Calculated properties

Crystal  Space group  Functional  Result  observed
PtCe  Cmcm, No. 63  GGA-PBEsol  length of lattice vector a 3.795 Å; length of lattice vector c 4.340 Å  a = 3.884, b = 10.845, c = 4.516 Å (diffraction, on the paper's own axes)
LiIn  Fd-3m  HSE06+D3  length of lattice vector a 6.636 Å  a = 6.8 Å (B32)